Simulation summary

LaAl<sub>2</sub>BiO<sub>6</sub> (space group R32)
functional: DFT-PBEsol
ρ: 7.681 g/cm³
average nearest-neighbor distance: 2.007 Å
lattice parameter a: 5.356 Å
c-axis length: 13.00 Å
average nearest-neighbor distance at the 6-coordinate Al site: 1.906 Å

Pd<sub>2</sub>RuNiGe<sub>2</sub> (space group P-6m2)
functional: DFT-PBEsol
lattice parameter a: 4.171 Å
c-axis length: 5.431 Å
ρ: 10.51 g/cm³
average nearest-neighbor distance: 2.487 Å

MnTiCl<sub>6</sub>, 2D form, -2.4% biaxial strain in its plane
functional: PBE+D2
net magnetic moment μ: 0.6 μB/atom

Au3Ag3Sn2 (space group Pmm2), -0.8% uniaxial strain along [010]
functional: DFT-PBEsol
strain energy: 0.428 meV atom⁻¹
uniaxial stress σ (positive in tension): -0.728 GPa

HfZrSSe3 (space group P3m1), +1.5% biaxial strain in the (0001) plane, other dimensions held
functional: DFT-HSE06
calculated direct gap E<sub>g</sub>,dir: 1.730 eV

Ruddlesden–Popper Sr3Ti2O7 (space group I4/mmm), -2.4% uniaxial strain along [110]
functional: DFT-PBE
average Poisson strain: 0.608 %

Li2Fe2PAs (space group P4mm), -0.75% uniaxial strain along [001]
functional: DFT-PBEsol
electronic density of states near the Fermi level (within about 0.2 eV): 0.567 states/eV per atom

1T-SnSe<sub>2</sub>, +1% uniaxial strain along [1-100]
functional: PBE+D3(BJ)
calculated energy gap: 0.3 eV
experimental value: unstrained SnSe2 (P-3m1): band gap = 1.23 eV (piezoreflectance and absorption)

CaAgAs (space group P-62m), +1.6% biaxial strain in the (0001) plane
functional: DFT-r2SCAN
strain energy: 3.861 meV atom⁻¹
direction-averaged in-plane stress σ<sub>ip</sub> (positive for tension): 1.907 GPa

CdMnSe<sub>2</sub> (space group Cm), +0.75% uniaxial strain along [001]
functional: DFT (LDA)
remark: doubtful
hole effective mass (harmonic mean over directions): 0.362 m₀

NiSc (space group Pm-3m), +3% biaxial strain in the (001) plane
functional: MACE-MPA-0 (machine-learned potential)
remark: without LO-TO splitting
highest-frequency Γ mode without LO–TO splitting: 159 1/cm

Au<sub>2</sub>NiAg (space group F-43m), at 10 GPa
functional: DFT-PBE
⟨v<sub>F</sub>⟩: 5.895 10⁵ m/s

zincblende CuCl (space group F-43m)
functional: PET-OMat-S (machine-learned potential)
longitudinal sound velocity v<sub>l</sub> (polycrystalline): 3.962 km s⁻¹
polycrystalline transverse sound velocity: 1.556 km s⁻¹
Debye temperature derived from elastic moduli: 194.4 K
experimental value: longitudinal speed of sound = 3.512 km/s (zincblende, Hill average from single-crystal stiffnesses, ultrasonic pulse), transverse speed of sound = 1.456 km/s (zincblende, Hill average from single-crystal stiffnesses, ultrasonic pulse), Debye temperature = 240 K (sphalerite, 300 K)

Ti3WNi2Al6 (space group P2/m)
functional: DFT-PBEsol
volume per atom: 14 A^3/atom

rhombohedral KNbO<sub>3</sub>
functional: PET-OMAD-S (machine-learned potential)
volume per atom: 13 A^3/atom
experimental value: KNbO3 (P4mm): volume = 12.98 Å³/atom (diffraction)

AgCuAl<sub>2</sub> (space group Cm)
functional: DFT-PBE
lattice parameter a: 9.062 Å
lattice parameter b: 3.019 Å
c-axis length: 4.582 Å
ρ: 6.077 g/cm³
average nearest-neighbor distance: 2.657 Å
β (conventional cell): 100.6 degrees